[hybrid DFT (HSE06)] Mg4SSe3 (space group R3m), (11-20) surface, 6.2 Å film: electron affinity χ = 2.9 eV
[DFT (LDA)] Cd2SnGeO6 (space group R3), neutral Sn vacancy, 40-atom cell (remark: doubtful: the moment doesn't fit the electron count, so bands are partly filled on this k-mesh): M_tot per cell = 3.868 μ_B, max. atomic spin moment m_s = 0.495 μ_B
[DFT (PBE)] gallium(III) phosphide (space group R-3m, no. 166), at a (0001) biaxial strain of +0.75%: calculated maximum gap around the Fermi energy = 0.856 eV, calculated highest occupied to lowest unoccupied eigenvalue gap = 0.856 eV [expt.: unstrained GaP (zinc-blende, F-43m): band gap = 2.3 eV (indirect)]
[DFT (r2SCAN)] LuSH (space group P4/nmm, no. 129), neutral sulfur vacancy (V_S), 24-atom host supercell: average outward relaxation of the first-neighbor shell around the defect = -0.005 Å, maximum displacement of a host atom from its unrelaxed position = 0.059 Å
[DFT (PBEsol)] Sn3Ge3H2, nanosheet, Cl-terminated in place of the outermost H: electron work function = 5.9 eV
[DFT (PBEsol)] CoCuSn2 (space group P-3m1), (10-10) surface, 3.4 Å film: mean nearest-neighbour distance = 2.496 Å, film thickness measured between the outermost atomic centers = 1.862 Å, minimum atomic pair distance r_min = 2.488 Å
[DFT (PBEsol)] HZO(100) slab (space group P2_1, no. 4), thickness t = 15.3 Å: electron affinity χ = 3.9 eV
[PBE+D4] α-lithium aluminum oxide, neutral hydrogen interstitial defect (H_i), 28-atom host supercell: M_tot per cell = 1 μ_B, max. atomic spin moment m_s = 0.850 μ_B
[HSE06@PBE] gallium aluminum oxide GaAlO3 (space group R-3, no. 148): calculated band gap = 5.5 eV [expt.: GaAlO3 (alloy, R-3c): band gap = 6.45 eV (film, XPS energy-loss onset)]
[DFT (PBEsol)] titanium selenide Ti9Se2 (space group Pbam, no. 55), (010)-oriented surface, thickness t = 7.7 Å: density of electronic states g(E) within roughly 0.2 eV on either side of the Fermi level = 1.535 states/eV per atom
[WC] tungsten mononitride (space group P6_3/mmc, no. 194), tungsten-site bismuth (Bi_W) (site 1 of 2), dopant: Bi, 25%: density of electronic states g(E) within roughly 0.4 eV on either side of the Fermi level = 0.354 states/eV per atom
[DFT (PBEsol)] Ge5Si7 (space group P3m1, no. 156), neutral germanium vacancy (V_Ge) (site 1 of 5), 36-atom host supercell (remark: doubtful: the moment doesn't fit the electron count, so bands are partly filled on this k-mesh): M_tot per cell = 0.721 μ_B, max. atomic spin moment m_s = 0.096 μ_B
[DFT (PBE)] MgZn3O4 (space group Amm2): cell volume per atom = 13 Å^3/atom
[DFT (PBEsol)] SnGeSi4(100) slab (space group Imm2, no. 44), hydrogen-terminated film, 4.0 Å thick: electron affinity χ = 3.3 eV
[DFT (LDA)] WO3 (space group P4/nmm), neutral H interstitial, under -0.8% of biaxial strain in the (001) plane, 32-atom cell: M_tot per cell = 0.956 μ_B
[DFT (PBE)] titanium(IV) sulfide, titanium-site vanadium in a sheet, substitution level 1/12 (remark: doubtful): substitution energy = 1.6 eV
[PBE+D3(BJ)] TiSn2Se6 (space group R-3), neutral Ti-on-Sn antisite, 36-atom cell: average outward relaxation of the first-neighbor shell around the defect = -0.150 Å, maximum displacement of a host atom from its unrelaxed position = 0.214 Å
[DFT (LDA)] rhombohedral bismuth(0001) slab (space group R-3m, no. 166), thickness t = 15.5 Å (remark: doubtful): density of electronic states g(E) within roughly 0.2 eV on either side of the Fermi level = 0.116 states/eV per atom
[PBE+D3(BJ)] aluminium chloride (space group C2/m, no. 12), neutral oxygen interstitial defect (O_i), -1.5% biaxial strain in the (001) plane, 32-atom supercell: maximum displacement of a host atom from its unrelaxed position = 0.995 Å
[r²SCAN+D4] HgCdSeTe (space group R3m, no. 160): cell volume per atom = 32 Å^3/atom
[DFT (PBEsol)] hexagonal tungsten carbide, carbon-site nitrogen (N_C), substitution level 1/18: density of electronic states g(E) within roughly 0.4 eV on either side of the Fermi level = 0.120 states/eV per atom
[DFT (PBEsol)] La-Co-In compound La2CoIn8 (space group P4/mmm, no. 123): density of electronic states g(E) within roughly 0.4 eV on either side of the Fermi level = 0.470 states/eV per atom
[DFT (PBEsol)] lithium tantalum niobium oxide Li2TaNbO6 (space group R3, no. 146), neutral hydrogen interstitial defect (H_i), 40-atom host supercell: calculated maximum gap around the Fermi energy = 3.214 eV, calculated highest occupied to lowest unoccupied eigenvalue gap = 0.000 eV
[AM05] Mo3GeSi5 (space group Fmm2, no. 42), neutral silicon vacancy (V_Si) (next to 3 Ge, 5 Mo and 2 Si), 27-atom host supercell: density of electronic states g(E) within roughly 0.4 eV on either side of the Fermi level = 0.403 states/eV per atom